Crystal & Space group & Case & Method & Result & lab value \\
\hline
HfPt$_2$S$_3$Se$_3$ & P3m1 & - & vdW-DF-C09 & volume per atom 20 Å^3/atom & - \\
Al$_6$P$_2$AsSb$_3$ & P3m1 & - & DFT-r2SCAN & unit-cell parameter a 4.130 angstrom; unit-cell edge length c 20.48 angstrom; ρ$_{calc}$ 3.645 g/cm3; average nearest-neighbour interatomic distance 2.487 angstrom & - \\
CsPH & C2/m & - & DFT-HSE06 & E$_{form}$ -0.4 eV per atom & - \\
BaSrHfS$_4$ & Cmmm & - & DFT-HSE06 & volume per atom 27 Å^3/atom & - \\
CS$_{14}$ & R-3m & at 1.5 GPa & rev-vdW-DF2 & conduction-band effective mass 0.48 mₑ & - \\
MgHgPt3Si & R3m & on the lattice of MgZnPt3Si & DFT-r2SCAN & average nearest-neighbour interatomic distance 2.520 angstrom; ⟨d$_{NN}$⟩ (Hg site, 16-fold coordination) 3.046 angstrom & - \\
Ru$_5$Au & P4/mmm & - & WC & density of electronic states g(E) within roughly 0.2 eV on either side of the Fermi level 1.111 states/eV per atom & - \\
tetragonal La$_2$CoO$_4$ & I4/mmm & - & DFT-r2SCAN & volume per atom 13 Å^3/atom & La2CoO4 (Cmce): volume = 13.50 Å³/atom (diffraction) \\
SnGeSeTe & R3m & - & DFT (LDA) & calculated bandgap 0.2 eV & - \\
VHg$_5$Ag$_2$ & I4/mmm & - & PET-OMat-S (machine-learned potential) & lowest optical phonon frequency at Γ (imaginary shown as negative) 32.11 cm^-1 & - \\
Pb$_2$TiBiSe$_6$ & R-3 & -1% biaxial strain in the (0001) plane & DFT-PBEsol & density of electronic states g(E) within roughly 0.2 eV on either side of the Fermi level 0.488 states/eV per atom; energy difference ΔE with respect to the unstrained lattice 0.662 meV/atom; mean in-plane stress σ$_∥$ (positive = tensile) -0.385 GPa & - \\
Cs$_5$AuAsP & R-3m & R-3m order with 100% unlike pairs & DFT-r2SCAN & volume per atom 39 Å^3/atom & - \\
Ag$_2$TeS & Cmc2$_1$ & - & DFT-HSE06 & calculated bandgap 0.0 eV & - \\
Rh$_3$Ni & R-3m & - & DFT-r2SCAN & density of electronic states g(E) within roughly 0.2 eV on either side of the Fermi level 1.286 states/eV per atom; mean magnitude of the group velocity on the Fermi surface 4.270 10⁵ m/s; spin polarisation near the Fermi level -12.94 %; largest local magnetic moment (spin contribution) 0.792 μB & - \\
Sc$_3$Zr$_2$N$_4$ & R-3m & - & DFT-HSE06 & volume per atom 13 Å^3/atom & - \\
Li$_4$SiGeS$_6$ & Cm & +1.5% biaxial strain in the (001) plane & DFT-HSE06 & distance from S to its farthest first-shell neighbor 2.586 angstrom; ε$_⊥$ (normal to the (001) plane) -0.868 % & - \\
C$_{10}$H$_{15}$N$_3$S$_8$ & P1 & - & RS-DDH & calculated bandgap 3.5 eV & - \\
TaNbRu$_4$ & P-3m1 & - & DFT-HSE06 & E$_{form}$ -0.2 eV per atom & - \\
Sr$_3$NbFe$_2$Se$_9$ & P-3m1 & - & DFT-PBEsol & calculated bandgap 0.0 eV & - \\
Y$_3$Pd$_2$Zn$_4$ & C2/m & - & DFT-r2SCAN & E$_{form}$ -0.6 eV per atom & - \\
WNb2Ge2Si4 & C2/m & +3% uniaxial strain along [001] & LAK & density of electronic states g(E) within roughly 0.2 eV on either side of the Fermi level 0.256 states/eV per atom & - \\
GeSeTe & - & freestanding sheet, +0.5% biaxial strain in its plane & SOGGA & lowest optical phonon frequency at Γ (imaginary shown as negative) 76.46 cm^-1 & - \\
Ti4N3 & Cmmm & - & PET-MAD-S 1.6 (machine-learned potential) & bulk elastic modulus 213 GPa & - \\
L10 NiPt & P4/mmm & -1.2% biaxial strain in the (100) plane & r²SCAN-L & total magnetic moment per atom 0.5 μ_B/atom & unstrained NiPt (disordered, Fm-3m): saturation moment per atom = 0.25 μB (disordered, vibrating sample magnetometer) \\